Calculated properties

Compound, Symmetry, Case, Method, Remark, Result, measured
anatase-type ZrO2, I41/amd, "(001) surface, 10.8 Å film", DFT (PBE), -, electron affinity (EA) 2.78 eV, ZrO2 (phase not stated): electron affinity 2.5 eV
hausmannite (Mn₃O₄), -, "neutral O self-interstitial, 28-atom cell, O-rich", DFT (PBE), not the ground state, energy of formation -0.09 eV, -
TiCrN2, P4/mmm, "(110) surface, 8.3 Å film", r2SCAN meta-GGA, -, work function φ 3.25 eV, -
Ni-Al compound Ni₃Al₄, C2/m, -, vdW-DF2, -, average DOS within approximately ±0.2 eV of the Fermi level 0.483 states/eV per atom, -
TiSnS₄ (titanium tin sulfide), I4̄, "neutral vacant Ti site, 30-atom cell, from the pure elements", r2SCAN meta-GGA, -, energy of formation 5.03 eV, -
CsSrBrCl₂, P4mm, -, DFT (PBEsol), -, bulk modulus B 19 GPa, -
ScFeGe (scandium iron germanide), P31m, -, DFT (PBEsol), -, average DOS within approximately ±0.4 eV of the Fermi level 0.973 states/eV per atom; spin polarization near EF -45.04 %; largest local spin magnetic moment μ_spin 1.930 μB, "ScFeGe (hexagonal Fe2P-type, P-62m): ordered moment 0.53 μB (single crystal, for Fe, 4 K, single-crystal neutron diffraction)"
ordered NbAs₀.₅P₀.₅, Imm2, "(1 0 0) facet, 6.7 Å film", DFT-LDA, -, work function φ 4.82 eV, -
ordered Li₂S₀.₅Se₀.₅, R3̄m, "(112̄0) facet, 10.4 Å film", DFT-LDA, -, electron affinity (EA) 2.50 eV, -
Fe-Co-Ni-Pt compound Fe₆Co₄NiPt, C2/m, -, r2SCAN meta-GGA, doubtful: it includes the strain energy of another functional's geometry, E_f -0.10 eV atom⁻¹, -
In₂Ga₄Se₃S₃, Cm, "two-dimensional structure, 2 layers", HSE06@PBE, doubtful, ionization potential 6.27 eV, -
HfNb₂CN₂, P3̄m1, "Zr substitutional on Hf, 1 in 4", DFT (PBEsol), -, average DOS within approximately ±0.4 eV of the Fermi level 0.361 states/eV per atom, -
Si3H, -, "sheet, with Cl for the outermost H", WC, -, ionization potential 5.59 eV, -
ordered KLi₄Ta₀.₅Nb₀.₅O₅, P1, -, DFT-LDA, doubtful, CBM effective mass 4.67 m0, -
SrSnP, P4/nmm, "(110) surface, 9.2 Å film", r2SCAN meta-GGA, -, average nearest-neighbor distance ⟨dNN⟩ 2.649 Å; z_max − z_min of the slab's atomic positions 6.272 Å; shortest interatomic distance 2.440 Å, -
Ag-Sn compound AgSn₂, Fm3̄m, "neutral vacant Sn site, 24-atom cell", DFT (PBEsol), -, average DOS within approximately ±0.4 eV of the Fermi level 0.457 states/eV per atom, -
W-Sn compound WSn₂, P6₂22, "(0001) facet, 15.0 Å film", PBEsol+SOC, doubtful: it includes the strain energy of another functional's geometry, surface formation energy 0.98 J m⁻², -
NiCu4, C2/m, "(100) surface, 10.7 Å film", DFT-LDA, -, average nearest-neighbor distance ⟨dNN⟩ 2.429 Å; z_max − z_min of the slab's atomic positions 9.774 Å; shortest interatomic distance 2.396 Å, -
In2Al2N3P, Cm, "C substituting for N (next to 2 Al), 1 in 12", DFT (PBEsol), doubtful, substitutional energy 2.70 eV, -
Fe₆SnGe₂Si₃, P3m1, -, PET-OMat-S (machine-learned potential), -, V/N 14.1 Å^3/atom, -
MnP, Pnma, "(100) surface, 7.8 Å film", r2SCAN meta-GGA, doubtful, computed band gap 0.00 eV, "bulk MnP (Pnma): band gap 0 eV (a metal, no gap)"
BaNCSCl, P2₁/m, "(0 1 0) facet, 9.1 Å film", RPBE, -, electron affinity (EA) 1.56 eV, -
TiNbCN, R3m, "(112̄0) facet, 6.1 Å film", DFT (PBE), -, computed band gap 0.00 eV, -
ordered Sn₀.₅Si₀.₅SSe, -, two-dimensional structure, r2SCAN meta-GGA, doubtful: the cell and its end members may not have kept one structure, E_mix (reference: SiSSe and SnSSe sheets of the same type) 50.88 meV per atom, -
Fe4Ni, C2/m, -, AM05, -, net magnetic moment μ 2.06 Bohr magnetons per atom, Fe0.8Ni0.2 (alloy): saturation moment per atom 2.22 μB
Na-Zn compound NaZn₁₃, Fm3̄c, "neutral vacant Zn site (12-fold site), 28-atom cell", PBE+D3, -, average DOS within approximately ±0.4 eV of the Fermi level 0.236 states/eV per atom, -
YAlO₃ (yttrium aluminum oxide), -, "slab cut parallel to the (112̄0) plane, about 11 Å thick (on the ordered crystal's own axes), with S for the outermost O", DFT (PBE), -, ionization potential 7.39 eV, -
MnNi2Ge2, Cmcm, "(001) surface, 9.9 Å film", PET-OMat-S (machine-learned potential), -, surface formation energy 0.83 J m⁻², -
zinc-blende InAs, F-43m, "neutral In vacancy, 32-atom cell, In-rich", DFT (PBE), -, energy of formation 3.40 eV, -
Ta-Pb compound Ta₃Pb, Pm3̄n, "Hf substitutional on Ta, 1 in 24", r2SCAN meta-GGA, doubtful, average DOS within approximately ±0.4 eV of the Fermi level 0.849 states/eV per atom, -
Hg₆SeTe₅, Cm, "(0 1 0) facet, 13.7 Å film", DFT-LDA, -, electron affinity (EA) 4.88 eV, -
Ge₃SSeTe, Cm, "neutral Te self-interstitial, under -1.5% of biaxial strain in the (11-20) plane, 24-atom cell", DFT (PBE), -, maximum change in position of a host atom 3.489 Å, -